Computed values

r2SCAN meta-GGA predicts that PdSeTa$_2$ [C2/m] has an atomic volume of 17.3 Å³/atom. r2SCAN meta-GGA predicts that NpO$_5$Rb$_3$ [P4/mmm] has a formation energy of -2.34 eV atom⁻¹. r2SCAN meta-GGA gives LiMoNaO$_4$ [I$\bar{4}$] a density of 2.99 g/cc, an energy relative to the most stable decomposition products of 41 meV atom⁻¹ and an E$_{coh}$ per atom of 5.05 eV atom⁻¹. r2SCAN meta-GGA gives B$_4$Mn$_3$Mo [Pmn2$_1$] a calculated band gap E$_g$ of 0.00 eV. r2SCAN+U predicts that Al2O3 [C2/m] has a formation energy of -3.27 eV atom⁻¹. When Al2O3 (R-3c) is measured, the formation enthalpy is -1675 kJ/mol (298.15 K). HSE06 hybrid DFT predicts that BiCsF$_8$Pb$_2$ [P$\bar{3}$m1] has a formation energy of -2.45 eV atom⁻¹. r2SCAN+rVV10 predicts that F$_3$KOV [Cm] has a density of 3.06 g/cc, an energy relative to the most stable decomposition products of 45 meV atom⁻¹ and an E$_{coh}$ per atom of 4.98 eV atom⁻¹. the Bethe-Salpeter equation (on r2SCAN's bands) predicts that CsF$_6$LaTl$_2$ [P$\bar{3}$m1] has a BSE binding energy of the lowest singlet exciton of 1.119 eV, an energy of the first bright exciton relative to the lowest singlet exciton of 0.000 meV, a total oscillator strength of the lowest bright exciton of 5.80 per nm³ and a polarization-maximized oscillator strength of the lowest bright excitonic transition of 8.7 per nm³.